compound & symmetry & case & measured & functional & remark & result \\
\hline
orthorhombic Hg2 Mg1 Mn2 Te5 & Imm2, no. 44 & - & - & MACE-MPA-0 (machine-learned potential) & not the ground state & lowest optical phonon at the zone centre (negative if imaginary) 24.29 cm⁻¹ \\
hexagonal As2 Ta1 Zr1 & P$\bar{6}$m2, no. 187 & - & - & PBEsol & - & formation energy -0.73 eV/atom \\
AlB2-type calcium disilicide & - & - & CaSi2 (layered Zintl phase, R-3m): highest zone-centre phonon = 415 cm⁻¹ (powder, Raman spectroscopy) & HISS & without LO-TO splitting & highest zone-center phonon frequency 482 cm-1 \\
MgLi2SiSSe3 & Cm & - & - & r²SCAN & doubtful & hole mass (harmonic mean over directions) 1.076 m_e \\
orthorhombic C1 Ge3 Si2 Sn2 & Pmm2, no. 25 & - & - & PET-OMat-S (machine-learned potential) & - & shear modulus (Hill average) 34.35 GPa; Young's modulus (Hill average) 88.45 GPa; Poisson's ratio (Hill average) 0.287; Vickers hardness (empirical estimate) 5.187 GPa; longitudinal speed of sound in a polycrystal 4.822 km/s; transverse speed of sound in a polycrystal 2.634 km/s \\
trigonal Pb3 S2 Se4 Sn3 & P$\bar{3}$m1, no. 164 & - & - & LAK & - & computed band gap 0.27 eV \\
orthorhombic Al2 Ga1 In1 Sb4 & Amm2, no. 38 & - & - & PBEsol & without LO-TO splitting & highest zone-center phonon frequency 316 cm-1 \\
CrSi2-type tantalum digermanide & - & at 5 gigapascals & TaGe2 (P6222) at ambient pressure: volume = 15.79 Å³/atom (diffraction) & PET-OMAD-S (machine-learned potential) & - & volume 15.3 Å³/atom \\